Simulation summary

| Compound | Space group | System | Method | Result | experiment |
|---|---|---|---|---|---|
| Al3GaP2Sb2 | P-4m2, tetragonal | biaxially strained by +3% in the (001) plane | PBE | hole conductivity effective mass (directional harmonic mean) 0.186 m₀; strain energy E_s 12.91 meV atom⁻¹; mean in-plane stress (negative in compression) 2.698 GPa | - |
| MnP-type nickel monosilicide | Pnma, orthorhombic | - | PBE | cell volume per atom 12.2 Å³/atom | volume 12.09 Å³/atom (diffraction) |
| CdHgSTe | P3m1 | - | PET-OMat-S (machine-learned potential) | lowest zone-center optical phonon frequency (negative if imaginary) 16.28 1/cm | - |
| Ge2NiPt | Pmc21, orthorhombic | - | LAK | DOS within ~0.2 eV of E_F 0.268 states/eV per atom | - |